DFT results

Calculations on Si substituting for Sb in La3Sb [Pm-3m] (1 in 8) with DFT-r2SCAN yield a lattice constant a of 4.987 Å, a mean distance from the doped site to its 12 nearest neighbours of 3.429 Å and a change in volume per atom of -0.894 %.
With DFT-r2SCAN, we obtain for AgLaBaS3 [C2/m] a lattice constant a of 18.15 Å, a lattice constant b of 4.214 Å and a lattice constant c of 8.642 Å.
Calculations on Cd5MgS2Te4 [P1] with DFT-r2SCAN yield a lattice constant a of 4.448 Å, a lattice constant b of 7.733 Å and a lattice constant c of 11.81 Å.
With DFT-r2SCAN, we obtain for Bi(Cd) in MnCd2SbO6 [C2/m] (1 out of 8) (remark: not the ground state) a lattice constant a of 9.630 Å, a lattice constant b of 5.475 Å, a lattice constant c of 5.353 Å, a mean distance from the doped site to its 5 nearest neighbours of 2.374 Å and a change in volume per atom of 1.949 %.
With DFT-r2SCAN, we obtain for Al(Zn) (site 3 of 3) in Zn3Sr [C2/m] (1 out of 27) a lattice constant a of 9.820 Å, a lattice constant b of 5.645 Å, a lattice constant c of 9.375 Å, a mean distance from the doped site to its 7 nearest neighbours of 2.780 Å and a change in volume per atom of 0.185 %.
Calculations on Te substituting for Se (next to 1 Pd and 3 Rh) in Rh5PdSe8 [F222] (1 in 16) with DFT-PBEsol yield a lattice constant a of 10.25 Å, a lattice constant b of 10.29 Å, a lattice constant c of 10.36 Å, a mean distance from the doped site to its 4 nearest neighbours of 2.568 Å and a change in volume per atom of 1.140 %.
When H3CuZnO3Cl (P21/m) is measured, a = 5.688, b = 6.391, c = 5.525 Å (single crystal, single-crystal X-ray diffraction, on the paper's own axes). With DFT-r2SCAN, we obtain for H3CuZnO3Cl [P21/m] a lattice constant a of 5.497 Å, a lattice constant b of 6.363 Å and a lattice constant c of 5.742 Å.
With DFT-r2SCAN, we obtain for a two-dimensional crystal of Nb2PdTe6 a lattice constant a of 3.598 Å, a lattice constant b of 20.31 Å and a height between the outermost atoms of 4.234 Å.
With DFT-r2SCAN, we obtain for As(Sn) in antiperovskite SnSr3O [Pm-3m] (with 14.3% arsenic) a lattice constant a of 5.125 Å, a mean distance from the doped site to its 12 nearest neighbours of 3.622 Å and a change in volume per atom of -1.240 %.
With DFT-r2SCAN, we obtain for ZnBaGe [Cmcm] a lattice constant a of 4.423 Å, a lattice constant b of 7.670 Å, a lattice constant c of 9.772 Å, a density of 5.517 g/cm³, a mean distance to the nearest neighbour of 2.878 Å and a mean distance from Zn to its 3 nearest neighbours of 2.555 Å.
With DFT-r2SCAN, we obtain for Y(Sr) in TiSrBaS4 [P21/m] (1 out of 4) a lattice constant a of 6.848 Å, a lattice constant b of 6.751 Å, a lattice constant c of 8.563 Å, a mean distance from the doped site to its 6 nearest neighbours of 2.870 Å and a change in volume per atom of -1.670 %.
Calculations on PtCo3Fe3Mn [P4mm] with DFT-PBEsol (remark: not the ground state) yield a lattice constant a of 3.574 Å and a lattice constant c of 7.278 Å.
With DFT-r2SCAN, we obtain for Bi substituting for Se in MgZn5S5Se [P3m1] (1 in 4) a lattice constant a of 3.879 Å, a lattice constant c of 19.21 Å, a mean distance from the doped site to its 4 nearest neighbours of 2.606 Å and a change in volume per atom of 1.359 %.
With DFT-r2SCAN, we obtain for Mg2Li4SiGe [Cmm2] a lattice constant a of 9.006 Å, a lattice constant b of 9.008 Å and a lattice constant c of 6.369 Å.
With DFT-r2SCAN, we obtain for Cd(In) in In3Ru2Sc3 [P-62m] (1 out of 9) a lattice constant a of 7.423 Å, a lattice constant c of 3.290 Å, a mean distance from the doped site to its 12 nearest neighbours of 3.109 Å and a change in volume per atom of -0.165 %.
With DFT-r2SCAN, we obtain for Pt substituting for Ir in CaIr2Ge2 [I4/mmm] (1 in 10) a lattice constant a of 4.151 Å, a lattice constant c of 10.42 Å, a mean distance from the doped site to its 4 nearest neighbours of 2.502 Å and a change in volume per atom of 0.180 %.
With DFT-r2SCAN, we obtain for Au4ZrSc5 [P4/mmm] a lattice constant a of 3.337 Å, a lattice constant c of 18.20 Å, a density of 9.044 g/cm³, a mean distance to the nearest neighbour of 2.950 Å and a shortest distance between two atoms of 2.913 Å.
Calculations on CuCo2Te4 [I41/amd] with DFT-r2SCAN yield a lattice constant a of 7.568 Å and a lattice constant c of 10.70 Å.
Calculations on W(Zn) in ilmenite zinc metastannate (1 out of 8) with DFT-r2SCAN yield a lattice constant a of 5.338 Å, a lattice constant c of 14.22 Å, a mean distance from the doped site to its 6 nearest neighbours of 2.045 Å and a change in volume per atom of 2.667 %.
With DFT-r2SCAN, we obtain for Lu(Sc) (site 1 of 3) in Au4RuSc5 [P4/mmm] (with 20% lutetium) a lattice constant a of 3.360 Å, a lattice constant c of 16.95 Å, a mean distance from the doped site to its 8 nearest neighbours of 3.021 Å and a change in volume per atom of 2.154 %.
With DFT-r2SCAN, we obtain for Si substituting for Ge in ZrGeO4 [I41/a] (10% Si) a lattice constant a of 4.865 Å, a lattice constant c of 10.59 Å, a mean distance from the doped site to its 4 nearest neighbours of 1.663 Å and a change in volume per atom of -0.587 %.
Calculations on ZnMg2N2 [I4/mmm] with DFT-HSE06 yield a lattice constant a of 3.129 Å, a lattice constant c of 12.18 Å, a density of 3.956 g/cm³, a mean distance to the nearest neighbour of 1.957 Å and a shortest distance between two atoms of 1.828 Å.
With DFT-r2SCAN, we obtain for Ca(Ba) in B8 barium oxide (1 out of 18) a lattice constant a of 3.766 Å, a lattice constant c of 6.573 Å, a mean distance from the doped site to its 6 nearest neighbours of 2.544 Å and a change in volume per atom of -1.760 %.
With DFT-r2SCAN, we obtain for Cl(Te) (site 3 of 4) in ZnCd5Te6 [R3] (1 out of 12) a lattice constant a of 7.955 Å, a lattice constant c of 22.32 Å, a mean distance from the doped site to its 4 nearest neighbours of 2.822 Å and a change in volume per atom of -0.256 %.